First-principles data

melilite-type Be2GeO7Y2 was studied in r2SCAN, where its cell volume per atom equals 11 Å3/atom. As measured, it has a volume of 10.94 Å³/atom (diffraction). zinc-doped GaSb with a dopant concentration of 10^20.02 cm⁻³, annealed at 400 °C after growth at 700 °C, an anion share of 0.65 and a hydrogen partial pressure of 10^−1 bar was studied in our DFT code (r2SCAN), where its log10 of the hole concentration in cm⁻³ equals 20.02, its acceptor level above the valence band maximum equals 0.0106 eV and its chemical-potential supersaturation equals -0.562 eV. 1.22-micron-thick AlGaAs2 with 1E15/cm³ doping was studied in band-to-band tunnelling in the simulated diode, from HSE06-matched PBE bands (remark: an upper limit), where its log10 of the tunneling current density at breakdown equals -20 A/cm². Within r2SCAN, KHo2Al7C7 (P-6m2) is found to have a mass density of 4.74 g/cc and an energy above the convex hull of competing phases of 49 meV per atom. Within HSE06, trigonal O9Sb4Tl2 (P3) is found to have a calculated Eg^dir of 3.28 eV. Within our DFT code (r2SCAN), a crystal of GaSb grown at anion share 0.5 and a temperature of 550 °C, with beryllium doping of 10^18.85 per cm³ is found to have a log10 of the hole concentration in cm⁻³ of 18.88 and a chemical-potential supersaturation of -0.500 eV. Within r2SCAN, D023-Ga3Zr(112) surface (I4/mmm) is found to have an E_surf of 1.3 J/m^2. Within PBE, the (010) surface of Ba2Rh (Cmcm) is found to have an E_surf of 0.2 J/m^2. Within VASP (PBEsol with hybrid band edges), boron-doped diamond (C) with [B] = 10^17.3 cm⁻³ grown at 850 °C (remark: an upper limit) is found to have a log10 of the number of compensating elementary charges per cm³ of 12. Sb in Ag at 375 °C was studied in PBEsol, where its binding energy of a vacancy to the solute equals 0.222 eV, its relaxation volume of the solute equals 6.74 Å^3 and its attempt frequency Γ0 equals 2.10 THz. zinc-blende aluminum phosphide was studied in HSE06+D3, where its net magnetic moment μ equals 0.0 μB per atom. Within r2SCAN, cubic MgNb3O3 (Pm-3m) is found to have a net magnetic moment μ of 0.0 μB per atom. copper was studied in r2SCAN, where its cell volume per atom equals 11 Å3/atom. Experimentally, it has a volume of 11.60 Å³/atom (diffraction). Within r2SCAN, tetragonal Ge2Ir2Rb (I4/mmm) is found to have a net magnetic moment μ of 0.0 μB per atom. Ba2AgIO6 (Fm-3m) was studied in r2SCAN+rVV10, where its mass density equals 6.73 g/cc, its energy above the convex hull of competing phases equals -21 meV per atom and its cohesive energy Ec equals 4.35 eV atom⁻¹. Within HSE06, monoclinic ClHoO4W (C2/m) (remark: 4f levels left out) is found to have a calculated Eg^dir of 4.95 eV.